Fe₄Ni₂Pt (No. 10)
functional: r²SCAN
magnetic moment: 1.92 μB/atom

Y2W2O7 (C2)
functional: r2SCAN+U
remark: the magnetic order is undecided
magnetic moment: 0.00 μB/atom

Ca₂MgO₃ (No. 36)
functional: r²SCAN
volume: 12.9 Å³/atom

Y₂PtO₅ (No. 71)
functional: r²SCAN
magnetic moment: 0.00 μB/atom

Sc₂PtAl (No. 123), (103) face
functional: r²SCAN
work function: 3.66 eV

AcMgAgBiAs (P3m1)
functional: HSE
calculated least direct gap: 0.88 eV

Cu2NiWO5 (P-1)
functional: r2SCAN+U
largest atomic moment: 1.61 μB
magnetisation: 0.00 T
lead of parallel spins over the best other order: -9 meV per magnetic atom

Cu₃Ni₄O₇ (No. 1)
functional: r2SCAN+U
formation energy: -0.98 eV/atom

Sc₃Ni₈Zn₅ (No. 221)
functional: r²SCAN
magnetic moment: 0.00 μB/atom

Na₂CdSiO₄ (No. 7)
functional: r²SCAN
formation energy: -2.23 eV/atom

Zn2Sc2S5 (P21/c)
functional: r2SCAN+rVV10
density: 3.58 g/cm³
energy above competing phases: 93 meV/atom
cohesive energy: 4.59 eV/atom

Y₂BiO₅ (No. 14)
functional: r2SCAN+rVV10
volume: 14.5 Å³/atom

SrLa2Re4O12 (R3), no spin
functional: HSE
formation energy: -2.13 eV/atom

Ta₂Te₅ (No. 62)
functional: r2SCAN+rVV10
calculated band gap: 0.00 eV

ScTiPt₂ (No. 2)
functional: r²SCAN
calculated band gap: 0.00 eV

Pd3Si (I4/mcm)
functional: r²SCAN
magnetic moment: 0.00 μB/atom

ScB (scandium monoboride) (No. 166)
functional: r²SCAN
remark: the magnetic order is undecided
largest atomic moment: 0.45 μB
magnetisation: 0.00 T
size of the spin polarisation at Fermi level: 0.00 %
lead of parallel spins over the best other order: -1 meV per magnetic atom

Mg₁₄ZnFeO₁₆ (No. 47)
functional: r2SCAN+U
shear modulus: 122 GPa
Young's modulus: 296 GPa

NaAg₂Cu₂Fe₅Se₁₀ (No. 82)
functional: r2SCAN+U
density: 5.03 g/cm³

Sr₂ErRuO₆ (No. 14)
functional: constrained RPA (on r2SCAN's bands without spin)
Hund's coupling J in the frontier d bands by constrained RPA: 0.25 eV
ratio of the cost of moving an electron between two ions to its orbitals' spread by hopping: 3.45
ratio U/W of the frontier d bands by constrained RPA: 2.50
repulsion U in the frontier d bands by constrained RPA: 2.7 eV

Zr₃N₄ (trizirconium tetranitride) (No. 176)
functional: r²SCAN
volume: 17.0 Å³/atom
experiment: Zr3N4 (I-43d): volume = 10.94 Å³/atom (diffraction)

MnPdGa4 (I4/mmm)
functional: r²SCAN
shear modulus: 49 GPa
Young's modulus: 124 GPa

NiSc₂SbO₆ (No. 2)
functional: r2SCAN+U+rVV10
density: 4.90 g/cm³
energy above competing phases: 86 meV/atom

Ga₄As₂O₉ (No. 150)
functional: r2SCAN+rVV10
density: 5.30 g/cm³
cohesive energy: 4.75 eV/atom